[r²SCAN] TiTaNbO6 (C2/m) (remark: doubtful: it includes the strain energy of another functional's geometry): formation energy per atom = -2.99 eV per atom
[BLYP] Mn4Co4CN (P4/mmm), P = 1.5 GPa: D(EF) = 1.019 states/eV per atom, spin polarization P close to the Fermi level = -34.84 %, maximum atom-resolved spin moment = 2.172 μ_B
[MS2] wurtzite GaP (P6_3mc): mean atomic volume = 20.7 Å³/atom [lab value: GaP (F-43m): volume = 20.24 Å³/atom (diffraction)]
[GGA-PBE] CoCuGa3 (P3m1): formation energy per atom = -0.22 eV per atom
[GGA-PBEsol] FePt3Ni2 (P2/m), ε_biax = -1.6% in the (001) plane: density of electronic states g(E) within roughly 0.4 eV on either side of the Fermi level = 1.220 states/eV per atom, spin polarization P close to the Fermi level = -27.92 %, maximum atom-resolved spin moment = 2.867 μ_B, energy difference ΔE with respect to the unstrained lattice = 10.19 meV per atom, avg. in-plane stress (+ = tension) = -7.560 GPa
[WC] SnO2 (Fddd) (remark: doubtful: it includes the strain energy of another functional's geometry): formation energy per atom = -1.28 eV per atom [lab value: SnO2 (tetragonal, P42/mnm): formation enthalpy = -580.7 kJ/mol (298 K)]
[MACE-MPA-0 (machine-learned potential)] antifluorite Ir2P: incompressibility = 284 GPa [lab value: bulk modulus = 306 GPa (cubic anti-fluorite (CaF2-type), 300 K, synchrotron powder XRD in diamond anvil cell)]
[Stillinger-Weber (force field)] Hg7S6Se (R3m): mean atomic volume = 25.5 Å³/atom
[GGA-PBEsol] KO (P-62m) (remark: doubtful): direction-averaged hole mass mh (harmonic mean) = 5.770 mₑ
[GGA-PBE] RhPtCu6 (P-6m2), -1% biaxial strain in the (10-10) plane: density of electronic states g(E) within roughly 0.2 eV on either side of the Fermi level = 0.565 states/eV per atom, energy difference ΔE with respect to the unstrained lattice = 1.421 meV per atom, avg. in-plane stress (+ = tension) = -1.870 GPa
[GGA-PBEsol] Cr2Te3 (R-3), ε_biax = +0.5% in the (11-20) plane: magnetization M = 1.21 μB/atom [lab value: unstrained Cr2Te3 (P-31c): net moment = 0.8 μB/atom (from magnetisation measurements)]
[GGA-PBE] PdFe5 (P-6m2) (remark: doubtful): formation energy per atom = 0.17 eV per atom